Computed values

| Crystal | Space group | Functional | Cell volume per atom [Å³/atom] | measured |
|---|---|---|---|---|
| KEuSiS4 | P21 | B3LYP | 27.5 | volume = 24.64 Å³/atom (170 K, diffraction) |
| Na3WO4Cl | P4/nmm | LAK | 16.1 | volume = 16.83 Å³/atom (293 K, diffraction) |
| UO2 | Fm-3m | PBE | 13.3 | volume = 13.63 Å³/atom (diffraction) |
| K2WO4 | C2/m | PET-MAD (a learned potential that was trained on r2SCAN), at its own relaxed structure and not DFT's | 18.2 | volume = 18.36 Å³/atom (diffraction) |